## AuCuO [Cmme]
DFT (PBEsol) results
ρ: 10.33 g cm⁻³
mean nearest-neighbour distance: 1.902 angstrom
lattice parameter c: 4.262 angstrom

## B1 AgBr
PET-MAD-S 1.6 (machine-learned potential) results
E_form: -0.54 eV/atom
observed: formation enthalpy -23.78 kcal/mol (298.15 K)

## Li2TiO3 [C2/c]
DFT (PBEsol) results
remark: without LO-TO splitting
highest-frequency Γ mode without LO–TO splitting: 703 cm-1

## Bi2Te3 [R-3m]
GFN1-xTB (tight binding) results
average volume per atom: 30.3 Å^3/atom
observed: volume 33.95 Å³/atom (diffraction)

## Li2SrSnS4 [I-42m], P = 3 GPa
DFT (r2SCAN) results
low-frequency dielectric constant: 9.2

## alpha-CsPbI3 [Pm-3m]
PBE+D3 results
calculated minimum direct energy gap: 1.316 eV

## Ba2SrHf3O9 [P-3m1]
PBE+U results
calculated minimum direct energy gap: 3.956 eV

## AlF3 [Pm-3m]
DFT (PBEsol) results
ρ: 2.981 g cm⁻³
mean nearest-neighbour distance: 1.802 angstrom
unit-cell parameter a: 3.603 angstrom
mean distance d_avg of the 6 nearest atoms from the Al site: 1.802 angstrom
observed: AlF3 (trigonal, R-3c): density 3.1 g/cm³

## ordered Ba0.5Sr0.5Zr0.5Ti0.5O3 [Pmm2], uniaxial strain ∥ [001]: +0.75%
hybrid DFT (HSE06) results
calculated bandgap: 3.96 eV

## Na3ScAs2 [Cmmm]
DFT (PBEsol) results
wavenumber of the lowest-lying optical phonon at the Brillouin zone centre (negative if imaginary): -30.40 cm-1

## Zn2SeTe [R-3m]
DFT (PBEsol) results
average volume per atom: 20.4 Å^3/atom

## 3R-MoS2 [R3m], P = 2 GPa
PBE+D3(BJ) results
wavenumber of the lowest-lying optical phonon at the Brillouin zone centre (negative if imaginary): 291.3 cm-1
mean electronic dielectric constant ε_∞: 13.78
observed: MoS2 (2H, P63/mmc) at ambient pressure: electronic permittivity 15.2 (in the basal plane, infrared reflectivity)

## NaSbSe2 [R-3m]
WC results
bulk elastic modulus: 39 GPa

## Na2FeCdAs2 [P-4m2], spins alternating (001) planes
DFT (PBE) results
magnetization M: 0.00 μB per atom

## beta-CoAl
EAM (force field) results
remark: without LO-TO splitting
highest-frequency Γ mode without LO–TO splitting: 373 cm-1

## La2CoZrO6 [P4/mmm]
MACE-MPA-0 (machine-learned potential) results
remark: without LO-TO splitting
highest-frequency Γ mode without LO–TO splitting: 672 cm-1

## ordered Sn0.25Ge0.25Si0.5O2 [C2], -2.4% equibiaxial strain in (100)
DFT (PBE) results
E(ε) − E(0): 2.984 meV per atom
average in-plane stress (tensile positive): -0.949 GPa

## NiAs-type NiBi [P63/mmc]
DFT (PBE) results
DOS near E_F (about ±0.2 eV): 0.672 states/eV per atom
avg. Fermi velocity v_F: 5.857 10⁵ m/s
ħω_p (directional average): 6.252 eV
intraband plasma energy for polarisation parallel to the basal plane: 6.543 eV
ω_p ∥ c: 5.626 eV
orientation-averaged ρλ product: 9.039 10⁻¹⁶ Ω m²

## SnGe2O6 [C2]
rigid-ion Morse (force field) results
remark: without LO-TO splitting
highest-frequency Γ mode without LO–TO splitting: 1010 cm-1

## MnTe [R-3m]
PBE0 results
remark: doubtful: the step to a band edge, which was taken from another method's bands, may not hold here
calculated bandgap: 1.84 eV
observed: MnTe (NiAs type, P63/mmc): band gap 1.27 eV

## ordered Ga1.5Al0.5NAs [P3m1], P = 5 GPa
DFT (PBE) results
unit-cell parameter a: 3.554 angstrom
lattice parameter c: 11.97 angstrom
ρ: 5.248 g cm⁻³
mean nearest-neighbour distance: 2.069 angstrom
min. N–1NN distance: 1.875 angstrom
longest N–neighbour distance in the first coordination sphere: 2.115 angstrom

## V2WMoS8 [Pmm2], -1.6% biaxial strain in the (010) plane
PBE+D3(BJ) results
average volume per atom: 16.4 Å^3/atom

## NaLaZr2O6 [Pmm2]
SevenNet-0 (machine-learned potential) results
average volume per atom: 14.6 Å^3/atom

## Al4P3As [Cm], -1.2% uniaxial strain along [010]
GLLB-SC results
hole effective mass (harmonic mean over directions): 0.363 m₀

## HgTe [P3_221], -1% equibiaxial strain in (0001)
PET-OMat-S+D3(BJ) (machine-learned potential) results
average volume per atom: 30.1 Å^3/atom
observed: unstrained HgTe (F-43m): volume 33.70 Å³/atom (diffraction)

## KTaO3 [Pm-3m], +1.6% equibiaxial strain in (001)
DFT (PBEsol) results
average volume per atom: 13.0 Å^3/atom
observed: unstrained KTaO3 (Pm-3m): volume 12.69 Å³/atom (298 K, diffraction)

## CaCuF3 [P2/m]
DFT (PBE) results
wavenumber of the lowest-lying optical phonon at the Brillouin zone centre (negative if imaginary): 57.64 cm-1

## Mg3Ni3As4 [P-43m]
DFT (PBEsol) results
E_form: -0.29 eV/atom

## ordered WS0.75Te1.25 [Pm], uniaxial strain ∥ [010]: +1%
vdW-DF-cx results
DOS near E_F (about ±0.4 eV): 0.272 states/eV per atom

## CuPtInPb [F-43m], in the LiPtInPb lattice
DFT (PBEsol) results
mean nearest-neighbour distance: 2.904 angstrom
mean distance d_avg of the 8 nearest atoms from the Cu site: 2.904 angstrom

## CdZn2S3 [P3m1]
revPBE+D3(BJ) results
electron effective mass: 0.17 m₀

## NaCl-type CdTe
PET-OMAD-S (machine-learned potential) results
longitudinal wave velocity of the polycrystalline aggregate: 3.220 km/s
shear sound speed (polycrystalline): 1.670 km/s
elastic Debye temperature θ_D: 185.7 K
observed: CdTe (F-43m): longitudinal speed of sound 3.08 km/s, Debye temperature 162 K; CdTe (zincblende, F-43m): transverse speed of sound 1.7 km/s (300 K)